Computed values

When HoRu₂Sn₂ (No. 139) is calculated with DFT (r2SCAN), the net magnetic moment is 0.71 μB/atom.
We ran PBE+U on La5MnOs3O16 (P-1) and found that its net magnetic moment is 0.08 μB/atom.
We ran DFT (PBEsol) on MnFePtNi₉ (No. 99) and found that its net magnetic moment is 0.98 μB/atom.
We ran DFT (PBE) on Mn₃Se₂Te (No. 156) (on the lattice of Cu3Se2Te) and found that its net magnetic moment is 1.57 μB/atom.
When FePtNi₆ (No. 123) (+1.12% shear strain between [100] and [001]) is calculated with DFT (PBEsol), the net magnetic moment is 0.87 μB/atom.
We ran DFT (PBEsol) on MnCu₂Al Heusler alloy (No. 225) and found that its net magnetic moment is 0.86 μB/atom. When it is measured, the saturation moment per atom is 0.95 μB (moment per Mn).
When Fe₃Co₃Pd₂Ni₄ (No. 8) (+3.6% uniaxial strain along [100], other dimensions held) is calculated with DFT (PBEsol), the net magnetic moment is 1.37 μB/atom.
We ran DFT-LDA on Fe₂CoNi (No. 10) and found that its net magnetic moment is 1.78 μB/atom.
When B2 MnAu (+3% biaxial strain in the (111) plane) is calculated with AM05, the net magnetic moment is 0.00 μB/atom.
When CoFe (No. 166) is calculated with optB88-vdW, the net magnetic moment is 2.03 μB/atom. Measurements on CoFe (Pm-3m) find a saturation moment per atom of 2.5 μB (0 K).
We ran DFT (PBE) on LiNbO3-type NiTiO₃ (+2% biaxial strain in the (0001) plane) and found that its net magnetic moment is 0.00 μB/atom. Experimentally, unstrained NiTiO3 (R-3) has a saturation moment per atom of 0.446 μB (in a saturating field, 1.5 K, pulsed-field magnetisation).
When Bi₂FeAlO₆ (No. 25) (+2% biaxial strain in the (001) plane, other dimensions held) is calculated with r²SCAN+rVV10 (remark: not the ground state), the net magnetic moment is 0.50 μB/atom.
When TaVCN (No. 25) is calculated with DFT (PBE), the net magnetic moment is 0.03 μB/atom.
We ran r²SCAN+rVV10 on Cu5Co3 (Im-3m) and found that its net magnetic moment is 0.70 μB/atom.
When NiZn (P4/mmm) (on the lattice of PdZn) is calculated with DFT (PBE), the net magnetic moment is 0.00 μB/atom.
We ran DFT (r2SCAN) on BaMn2As2 (I4/mmm) and found that its net magnetic moment is 0.00 μB/atom.